Cs2Ba4I9 (space group P-1, no. 2) by r2SCAN+rVV10 (remark: the magnetic order is undecided) → maximum local magnetic moment 0.09 μ_B, saturation magnetic polarisation Js 0.02 T
lithium osmate (space group Pnnm, no. 58) by r²SCAN → maximum local magnetic moment 1.01 μ_B, saturation magnetic polarisation Js 0.00 T, lowest energy among non-FM spin configurations, referenced to FM -176 meV per magnetic atom
Mn2Fe2Cu (space group P4/mmm, no. 123) by r²SCAN → maximum local magnetic moment 3.69 μ_B, saturation magnetic polarisation Js 0.93 T, magnitude of the spin polarization at the Fermi level 26 %, lowest energy among non-FM spin configurations, referenced to FM -121 meV per magnetic atom
Cs8Mn2S9 (space group P1) by r²SCAN → maximum local magnetic moment 4.10 μ_B, saturation magnetic polarisation Js 0.00 T, lowest energy among non-FM spin configurations, referenced to FM -144 meV per magnetic atom
CaFe2O5 (space group Pmmn, no. 59) by r²SCAN → maximum local magnetic moment 2.76 μ_B, saturation magnetic polarisation Js 0.00 T, lowest energy among non-FM spin configurations, referenced to FM -71 meV per magnetic atom
Mn2CoNi2 (space group I4/mmm, no. 139) by r²SCAN → maximum local magnetic moment 3.43 μ_B, saturation magnetic polarisation Js 1.99 T, magnitude of the spin polarization at the Fermi level 18 %, lowest energy among non-FM spin configurations, referenced to FM 11 meV per magnetic atom
Na2MnH2O (space group R3m, no. 160) by r²SCAN → maximum local magnetic moment 3.48 μ_B, saturation magnetic polarisation Js 0.00 T, lowest energy among non-FM spin configurations, referenced to FM -227 meV per magnetic atom
NaNi3GeS2 (space group R-3m) by r2SCAN+rVV10 (remark: the magnetic order is undecided) → maximum local magnetic moment 0.37 μ_B, saturation magnetic polarisation Js 0.00 T, magnitude of the spin polarization at the Fermi level 0.0 %, lowest energy among non-FM spin configurations, referenced to FM -1 meV per magnetic atom
Mn2MoO4 (space group C2/c, no. 15) by r2SCAN+U+rVV10 → maximum local magnetic moment 4.13 μ_B, saturation magnetic polarisation Js 0.00 T, lowest energy among non-FM spin configurations, referenced to FM -52 meV per magnetic atom
Mn4OSe3 (space group I-42m, no. 121) by BEEF-vdW → maximum local magnetic moment 3.75 μ_B, saturation magnetic polarisation Js 0.00 T, lowest energy among non-FM spin configurations, referenced to FM -232 meV per magnetic atom
CoMnO3(OH) (space group P21, no. 4) by r2SCAN+rVV10 → maximum local magnetic moment 2.38 μ_B, saturation magnetic polarisation Js 0.00 T, lowest energy among non-FM spin configurations, referenced to FM -28 meV per magnetic atom
gadolinium(II) chloride (space group P2/c, no. 13) by r2SCAN+rVV10 → maximum local magnetic moment 7.27 μ_B, saturation magnetic polarisation Js 0.00 T, magnitude of the spin polarization at the Fermi level 0.0 %, lowest energy among non-FM spin configurations, referenced to FM -29 meV per magnetic atom
MnTiI4 (space group C2/m, no. 12) by r2SCAN+U+rVV10 (remark: the magnetic order is undecided) → maximum local magnetic moment 4.61 μ_B, saturation magnetic polarisation Js 0.00 T, lowest energy among non-FM spin configurations, referenced to FM -4 meV per magnetic atom
CoPd (space group P-6m2, no. 187) by r²SCAN → maximum local magnetic moment 2.16 μ_B, saturation magnetic polarisation Js 1.02 T, magnitude of the spin polarization at the Fermi level 73 %, lowest energy among non-FM spin configurations, referenced to FM 102 meV per magnetic atom; vs experimental value: CoPd (Fm-3m): saturation moment per atom 1.16 μB (extrapolated to 0 K and infinite field, magnetic induction); CoPd (phase not stated): ordered moment 2 μB (for Co, neutron diffraction)
YCu3Cr4O12 (space group Im-3) by r2SCAN+U → maximum local magnetic moment 2.21 μ_B, saturation magnetic polarisation Js 0.00 T, lowest energy among non-FM spin configurations, referenced to FM -120 meV per magnetic atom
MgCoO(AsO4) (space group C2/c, no. 15) by r2SCAN+U → maximum local magnetic moment 2.95 μ_B, saturation magnetic polarisation Js 0.00 T, lowest energy among non-FM spin configurations, referenced to FM -134.4 meV per magnetic atom
indium manganite (space group Cc, no. 9) by r2SCAN+U → maximum local magnetic moment 3.40 μ_B, saturation magnetic polarisation Js 0.82 T, lowest energy among non-FM spin configurations, referenced to FM 19 meV per magnetic atom; vs experimental value: MnInO3 (P63cm): ordered moment 3.25 μB (for Mn, at 1.5 K, by neutron diffraction, on a powder)
MnPdF4 (space group Pnc2) by r2SCAN+U → maximum local magnetic moment 4.21 μ_B, saturation magnetic polarisation Js 0.00 T, lowest energy among non-FM spin configurations, referenced to FM -9 meV per magnetic atom
chromium(III) vanadate (space group Cmmm, no. 65) by r2SCAN+U → maximum local magnetic moment 2.22 μ_B, saturation magnetic polarisation Js 0.60 T, magnitude of the spin polarization at the Fermi level 100 %, lowest energy among non-FM spin configurations, referenced to FM 17 meV per magnetic atom; vs experimental value: CrVO4 (Cmcm): ordered moment 2.1 μB (powder, for Cr, 4.2 K, low-resolution neutron diffraction)
Dy3CoGaS7 (space group P63, no. 173) by r²SCAN (remark: 4f moments left out) → maximum local magnetic moment 2.40 μ_B, saturation magnetic polarisation Js 0.00 T, lowest energy among non-FM spin configurations, referenced to FM -4 meV per magnetic atom
KLiOs2O6 (space group R3) by r²SCAN → maximum local magnetic moment 0.61 μ_B, saturation magnetic polarisation Js 0.00 T, lowest energy among non-FM spin configurations, referenced to FM -38 meV per magnetic atom
Co(BF4)F (space group C2/c, no. 15) by r2SCAN+U → maximum local magnetic moment 2.58 μ_B, saturation magnetic polarisation Js 0.00 T, lowest energy among non-FM spin configurations, referenced to FM -5 meV per magnetic atom
manganese(II) chromite (space group Fd-3m, no. 227) by r2SCAN+U → maximum local magnetic moment 4.02 μ_B, saturation magnetic polarisation Js 0.15 T; vs experimental value: saturation moment per atom 0.176 μB
BaCrTeO6 (space group C2, no. 5) by r2SCAN+U → maximum local magnetic moment 1.69 μ_B, saturation magnetic polarisation Js 0.00 T, lowest energy among non-FM spin configurations, referenced to FM -2 meV per magnetic atom